HfTiW2Mo2 (No. 44), -1% biaxial strain in the (001) plane; PBEsol; a: 5.176 Å; lattice constant b: 5.244 Å; c: 7.525 Å; density: 12.78 g/cm^3; mean nearest-neighbour distance: 2.751 Å; shortest center-to-vertex distance in the W coordination polyhedron: 2.618 Å
Rb2VNbO6 (Fm-3m), on the lattice of Rb2TaNbO6; GW (G0W0@PBE); calculated band-gap energy: 0.96 eV
Pb6S5Se (No. 12), +3% biaxial strain in the (001) plane; r2SCAN; energy difference ΔE with respect to the unstrained lattice: 13.50 meV per atom; mean in-plane stress (negative in compression): 2.612 GPa
STO (No. 38), on the lattice of BaTiO3; PBEsol; ε∞ (isotropic average): 5.236; n_avg (long-wavelength limit, mean over directions): 2.288 [observed: unstrained SrTiO3 (Pm-3m): electronic permittivity = 6.1 (refractive index squared); unstrained SrTiO3 (cubic, Pm-3m): refractive index = 2.41 (298 K)]
L10 PdZn (No. 123); PBEsol; formation enthalpy: -0.57 eV atom⁻¹
Mo5Ge3 (I4/mcm), +1.6% biaxial strain in the (001) plane; PBE; atomic volume: 15.6 Å3/atom
W2MoGe3Si3 (I4mm), +2% biaxial strain in the (001) plane, other dimensions held; PBEsol; energy difference ΔE with respect to the unstrained lattice: 16.61 meV per atom; mean in-plane stress (negative in compression): 9.204 GPa
Mg10GaBi (No. 5); SevenNet-0 (machine-learned potential); formation enthalpy: -0.04 eV atom⁻¹
Ge4S7Se (No. 160); SevenNet-l3i5 (machine-learned potential); compression modulus: 45 GPa
ScNiSi3 (No. 65); PBE; formation enthalpy: -0.62 eV atom⁻¹
FeRuCo3Ni3 (No. 115); PBE; a: 3.600 Å; c: 7.051 Å; density: 9.262 g/cm^3; mean nearest-neighbour distance: 2.505 Å; shortest center-to-vertex distance in the Ru coordination polyhedron: 2.534 Å; distance from ruthenium to the furthest atom in its first coordination sphere: 2.549 Å
beta-platinum(IV) oxide (No. 58); r2SCAN; min. optical phonon freq. at Γ (imag. as negative): 175.9 cm-1
Mg3CdS4 (No. 215), -4.5% biaxial strain in the (111) plane, other dimensions held; GLLB-SC; mh* (harmonic average over directions): 0.695 m₀
spinel nickel chromite (No. 227); SevenNet-0 (machine-learned potential); atomic volume: 10.9 Å3/atom [observed: volume = 10.24 Å³/atom (302 K, diffraction)]
Fe2GaAs (No. 4), +2% biaxial strain in the (001) plane; LDA; distance from gallium to the furthest atom in its first coordination sphere: 2.898 Å; strain along the (001) plane normal: -1.841 %
CoCu3Al3 (No. 44), +2.25% biaxial strain in the (100) plane, other dimensions held; PBEsol; DOS near EF (about ±0.2 eV): 0.401 states/eV per atom; energy difference ΔE with respect to the unstrained lattice: 10.37 meV per atom